{"formula": "tetragonal Ga₂Pt₉Y", "sg": "P4/mmm, #123", "case": "neutral interstitial H atom (Hᵢ), 24 atoms per supercell, pure elements as reference", "xc": "vdW-DF2", "remark": "doubtful: it includes the strain energy of another functional's geometry", "E_form [eV]": 0.97}
{"formula": "cubic Zn₃Hf₃N", "sg": "Fd3̄m, #227", "case": "substitutional Ga impurity at the Zn site (Ga_Zn) (12-fold site), 1/12 substitution", "xc": "OFR2", "remark": "doubtful: it includes the strain energy of another functional's geometry", "energy of substitution [eV]": -0.31}
{"formula": "SnHf₂S₆", "case": "neutral S vacancy (V_S) in a sheet, 36 atoms per supercell, pure elements as reference", "xc": "r²SCAN", "E_form [eV]": 1.77}
{"formula": "trigonal IrSc₃Y₃Te₂", "sg": "P31m, #157", "case": "neutral Sc vacancy (V_Sc), 27 atoms per supercell, pure elements as reference", "xc": "HSE", "remark": "doubtful: it includes the strain energy of another functional's geometry", "E_form [eV]": 1.47}
{"formula": "CaPtGe", "sg": "P-62m", "xc": "vdW-DF2", "calculated Eg [eV]": 0.00}
{"formula": "trigonal MoNa₂F₆", "sg": "P3̄1m, #162", "xc": "GGA-PBEsol", "magnetization M [Bohr magnetons per atom]": 0.22}
{"formula": "orthorhombic NiCoRh₄Mo₂", "sg": "Ima2, #46", "xc": "GGA-PBEsol", "electronic density of states near the Fermi level (within about 0.4 eV) [states/eV per atom]": 0.858, "spin polarization P close to the Fermi level [%]": -2.17, "largest local magnetic moment (spin contribution) [μB]": 0.527, "ΔE_mix vs. Amm2 MoRh₂Co and Amm2 MoRh₂Ni [meV per atom]": 2.349}
{"formula": "monoclinic Zn₂SrRb₂S₄", "sg": "C2/m, #12", "xc": "r²SCAN", "remark": "doubtful", "hole effective mass (harmonic mean over directions) [m₀]": 1.040}
{"formula": "hexagonal ZrSe₂", "sg": "P6̄m2, #187", "case": "freestanding sheet, 1-layer", "xc": "HSE06+D3", "calculated Eg (direct) [eV]": 1.913, "expt.": "bulk ZrSe2 (P-3m1): smallest direct gap = 1.61 eV"}
{"formula": "Al", "sg": "Fm-3m", "case": "(001) surface, 8.0 Å film", "xc": "rSCAN", "remark": "doubtful: it includes the strain energy of another functional's geometry", "surface formation energy [J m⁻²]": 1.01, "expt.": "Al (Fm-3m): mean surface energy = 0.98 J/m² (crystal-vapor)"}
{"formula": "trigonal Sn₂InAg₅Au₄", "sg": "P3m1, #156", "case": "substitutional Ga impurity at the Sn site (Ga_Sn) (site 1 of 2), 1/8 substitution", "xc": "GGA-PBEsol", "electronic density of states near the Fermi level (within about 0.4 eV) [states/eV per atom]": 0.294}
{"formula": "TiTa5", "sg": "P21/m", "case": "Mo substituting for Ti, 1 in 4", "xc": "r²SCAN", "a-axis lattice constant [angstrom]": 5.703, "lattice constant b [angstrom]": 4.656, "lattice constant c [angstrom]": 8.528, "average distance from the impurity site to the 8 nearest atoms [angstrom]": 2.791, "volume change per atom [%]": -0.398}